Simulation summary

CuK₅O₂Te (space group No. 123)
functional: r2SCAN
mean atomic volume: 29 Å3/atom

BaPbGa4O8 (space group Pm), on the lattice of BaPbAl4O8
functional: HSE06
theoretical lowest direct bandgap: 4.944 eV

Ge₂Ru₄Si₂TaZr₂ (space group No. 71)
functional: PBEsol
density of states within about 0.4 eV of the Fermi energy: 0.565 states/eV per atom
Voigt–Reuss–Hill shear modulus: 89.03 GPa
Young's modulus E in the Hill approximation: 233.7 GPa
ν_VRH: 0.312
aggregate compressional wave velocity VP: 5.868 km s⁻¹
transverse acoustic velocity vT in polycrystalline form: 3.064 km s⁻¹

SnSe (space group Imm2)
functional: r²SCAN+rVV10
formation energy: -0.4 eV per atom
measured: SnSe (Pnma): formation enthalpy -89.96 kJ/mol, or -0.4662 eV/atom

C4H12As10S8 (space group P-1), at 2 GPa
functional: rVV10
theoretical bandgap: 1.0 eV

MoCo5 (space group Cmmm)
functional: MACE-MPA-0 (machine-learned potential)
formation energy: 0.0 eV per atom

GeRhSc (space group No. 189)
functional: r²SCAN+rVV10
density of states within about 0.2 eV of the Fermi energy: 0.354 states/eV per atom

AlGa₇S₃Se₅ (space group No. 156), +2.25% isotropic strain within the (0001) plane
functional: PET-MAD-S 1.6+D3(BJ) (machine-learned potential)
E(ε) − E(0): 9.140 meV per atom
direction-averaged in-plane stress σip (positive for tension): 2.668 GPa

AgSr₂Tl (space group No. 11)
functional: r2SCAN
formation energy: -0.4 eV per atom

C₂₄H₁₂Cl₄N₄O₂S₈ (space group No. 2), under 0.5 GPa
functional: HSE06+D3(BJ)
density of states within about 0.4 eV of the Fermi energy: 0.061 states/eV per atom

Ni2CuIn (space group Fm-3m)
functional: PET-OMat-S (machine-learned potential)
formation energy: -0.1 eV per atom

Co₂GeSiZr (space group No. 107)
functional: PET-OMat-S (machine-learned potential)
formation energy: -0.6 eV per atom